At the r2SCAN and r2SCAN+rVV10 level, Ca2PI (R-3m, #166) shows an electronic permittivity of 5.45, an ionic permittivity of 5.52, a refractive index of 2.33, a birefringence of 0.076, a reflectance below the gap of 0.160 and an electronic polarisability of 16.7 Å³ per formula unit. At the r2SCAN and r2SCAN+rVV10 level, Ba3Hf2S7 (I4/mmm) shows an electronic permittivity of 6.69, an ionic permittivity of 29.8, a refractive index of 2.59, a birefringence of 0.105, a reflectance below the gap of 0.196 and an electronic polarisability of 49.0 Å³ per formula unit. At the r2SCAN level, cadmium thiogallate (Ga2CdS4) shows an electronic permittivity of 5.36, an ionic permittivity of 3.37, a refractive index of 2.32, a birefringence of 0.006, a reflectance below the gap of 0.157 and an electronic polarisability of 22.6 Å³ per formula unit. In the lab, it shows an electronic permittivity of 6.2 (along c, 300 K) and a refractive index of 2.3 (in the basal plane). According to r2SCAN and r2SCAN+rVV10, HfSe2 (R-3m, #166) has an electronic permittivity of 9.05, an ionic permittivity of 23.7, a refractive index of 3.01, a birefringence of 1.043, a reflectance below the gap of 0.251 and an electronic polarisability of 13.5 Å³ per formula unit. When HfSe2 (P-3m1) is measured, the electronic permittivity is 8.05 (in the basal plane, infrared reflectivity) and the refractive index is 2.84 (at 589 nm, only one index listed). At the r2SCAN level, Hf3O3N2 (Cm) shows an electronic permittivity of 5.02, an ionic permittivity of 11.5, a refractive index of 2.24, a birefringence of 0.062, a reflectance below the gap of 0.147 and an electronic polarisability of 15.3 Å³ per formula unit. At the HSE06 level, InYBa3S6 (R-3c, #167) shows an electronic permittivity of 5.23, a refractive index of 2.29, a birefringence of 0.102, a reflectance below the gap of 0.153 and an electronic polarisability of 40.7 Å³ per formula unit. According to r2SCAN, double perovskite MgCa2TeO6 has an electronic permittivity of 3.45, an ionic permittivity of 9.26, a refractive index of 1.86, a birefringence of 0.015, a reflectance below the gap of 0.090 and an electronic polarisability of 12.5 Å³ per formula unit. At the HSE06 level, Cu2Sr5O8 (I4/mmm, #139) shows an electronic permittivity of 4.13, a refractive index of 2.03, a birefringence of 0.285, a reflectance below the gap of 0.116 and an electronic polarisability of 25.9 Å³ per formula unit. According to r2SCAN+U and HSE06, K2NaMnO4 (Fddd) has an electronic permittivity of 2.79, an ionic permittivity of 6.58, a refractive index of 1.67, a birefringence of 0.025, a reflectance below the gap of 0.063 and an electronic polarisability of 11.1 Å³ per formula unit. At the HSE06 level, IrTi3Sr4O12 (P4/m, #83) shows an electronic permittivity of 5.82, a refractive index of 2.41, a birefringence of 0.123, a reflectance below the gap of 0.171 and an electronic polarisability of 35.3 Å³ per formula unit. At the HSE06 level, Rb3Sc(OH)6 (R-3c) shows an electronic permittivity of 2.41, a refractive index of 1.55, a birefringence of 0.018, a reflectance below the gap of 0.047 and an electronic polarisability of 16.3 Å³ per formula unit. According to r2SCAN, Y2GeO5 (Pnma, #62) has an electronic permittivity of 3.71, an ionic permittivity of 9.07, a refractive index of 1.93, a birefringence of 0.033, a reflectance below the gap of 0.100 and an electronic polarisability of 11.8 Å³ per formula unit. Experiment gives Y2GeO5 (phase not stated) a refractive index of 1.848.